Calculated properties

We ran rigid-ion Morse (force field) on orthorhombic LiAlSi2O6 (space group No. 21) and found that its cell volume per atom is 13.0 Å^3/atom. Experimentally, LiAlSi2O6 (C2/c) has a volume of 9.71 Å³/atom (293 K, diffraction). We ran DFT-r2SCAN on a neutral Al vacancy (Vac_{Al}) (next to 8 Al and 4 V) in tetragonal NbVAl6 (space group No. 123) (32-atom supercell, elemental reference states) and found that its E_form is 2.38 eV. When Se substituting for S in RbTlS2O8 (space group R32) (1 in 8) is calculated with DD-RSH-CAM, the calculated largest energy gap near the Fermi level is 6.207 eV and the calculated E_gap (HOMO-LUMO) is 6.207 eV. We ran DFT-PBEsol on a Ga-for-Ge substitution (Ga_{Ge}) (site 3 of 3) in triclinic K2Cu3Ge5O14 (space group No. 2) (1-in-5 replacement) and found that its energy of substitution is 0.16 eV. We ran DFT-PBEsol on a Cr-for-Mo substitution (Cr_{Mo}) in rhombohedral Hf2MoFe3 (space group No. 166) (1-in-4 replacement) (remark: not the ground state) and found that its energy of substitution is -0.09 eV. We ran PET-OMat-S (machine-learned potential) on a neutral In vacancy in Ba2LuInSe5 (space group P21) (36-atom cell, from the pure elements) and found that its E_form is 2.89 eV. We ran DFT-r2SCAN on neutral interstitial Si (Si_{i}) in tetragonal ZrPt2Si2 (space group No. 129) (40-atom supercell, elemental reference states) and found that its E_form is 3.52 eV. We ran r2SCAN+D4 on Ga4Al2N5As (space group P3m1) and found that its DOS within ~0.4 eV of EF is 0.083 states/eV per atom. We ran DFT-PBEsol on an orthorhombic Rh2Sn(110) slab (space group No. 62) (6.7 Å thin film) and found that its surface energy σ is 1.84 J/m². When a C-for-N substitution (C_{N}) in rhombohedral Ca3GeN3 (space group No. 148) (1-in-12 replacement) is calculated with DFT-r2SCAN, the lattice parameter a is 9.226 Å, the cell parameter along the c axis is 9.256 Å, the mean distance between the dopant and the closest atom is 1.908 Å and the change in average atomic volume is 0.884 %. We ran DFT-r2SCAN on tetragonal K2CdGeSe4 (space group No. 121) and found that its cell volume per atom is 27.8 Å^3/atom. We ran DFT-r2SCAN on a neutral B vacancy (V_{B}) in orthorhombic Fe7NiB4 (space group No. 38) (supercell of 36 atoms) and found that its average outward movement of the atoms coordinating the defect site is -0.015 Å and its maximum atomic displacement in the host lattice is 0.087 Å. When monoclinic K2SnSeTe (space group No. 11) is calculated with DFT (LDA), the hole effective mass mh* harmonically averaged over directions is 0.414 m_e. When Y6MoO12 (space group R-3) is calculated with DFT-PBEsol, the Voigt–Reuss–Hill shear modulus is 69.14 GPa, the VRH Young's modulus is 180.3 GPa, the second-order elastic constant C11 is 241.2 GPa and the second-order elastic constant C12 is 123.3 GPa. We ran DFT-r2SCAN on tetragonal Y2Pt4Ga3Si (space group No. 115) and found that its lattice parameter a is 4.149 Å and its cell parameter along the c axis is 10.44 Å. When a neutral Ge vacancy (V_{Ge}) (next to 4 Ge) in tetragonal ordered Sn0.375Ge0.625 (space group No. 115) (supercell of 32 atoms) is calculated with DFT-PBEsol, the DOS within ~0.4 eV of EF is 0.270 states/eV per atom.